Crystal & Space group & Case & Method & Remark & Result & experimental value \\
\hline
Ga$_{2}$AlBSb$_{4}$ & P3m1, no. 156 & +2% biaxial strain in the (0001) plane & MACE-MPA-0 (machine-learned potential) & without LO-TO splitting & highest zone-center phonon 444 cm⁻¹ & - \\
rutile VO$_{2}$ & - & +1% uniaxial strain along [110] & PET-OMat-S (machine-learned potential) & - & volume 10.4 Å³ per atom & unstrained VO2 (P42/mnm): volume 9.77 Å³/atom (diffraction) \\
BClBrI & P2$_{1}$/m, no. 11 & at 1 GPa & SCAN+rVV10 & - & volume 28.9 Å³ per atom & - \\
Mg$_{3}$Hg$_{3}$Se$_{5}$Te & P3m1, no. 156 & on the lattice of Cd3Hg3Se5Te & r²SCAN & - & mean distance to the nearest neighbour 2.670 Å; mean distance from the Mg site to its 4 nearest neighbours 2.665 Å & - \\